MACE-MPA-0 (machine-learned potential) run on Na₂O₆OsSr (Fm3̄m) finished: volume = 15.9 Å³ per atom
HISS run on AlF₆Sb (R3̄) finished: volume = 15.1 Å³ per atom
DFT (PBEsol) run on Co3AlNi2 (P3m1) finished: volume = 10.9 Å³ per atom
rMS-RPBEl run on RuB2-type B₂Os, biaxially strained by -2% in the (001) plane finished: volume = 8.9 Å³ per atom [lab value: unstrained B2Os (Pmmn): volume = 9.14 Å³/atom (diffraction)]
DFT (PBEsol) run on MgOSrTe (P6₃mc) finished: volume = 24.2 Å³ per atom
MACE-MPA-0 (machine-learned potential) run on BrRbSe₃ (R3m) finished: volume = 35.4 Å³ per atom
PET-OMAD-S+D3(BJ) (machine-learned potential) run on Sn2HfS2Se4 (P3m1) finished: volume = 22.6 Å³ per atom
DFT (PBEsol) run on ω-Nb (P6/mmm) finished: volume = 17.9 Å³ per atom [lab value: Nb (Im-3m): volume = 17.98 Å³/atom (diffraction)]
r2SCAN meta-GGA run on Ta2H (I41/amd) finished: volume = 12.7 Å³ per atom
DFT-LDA run on Si₅Sr₃ (P6̄2m) finished: volume = 23.9 Å³ per atom
DFT (PBEsol) run on NO₂PbSb (Ima2) finished: volume = 13.4 Å³ per atom
HSE06 hybrid DFT run on Ca₂O₅RbTa (Immm) finished: volume = 14.6 Å³ per atom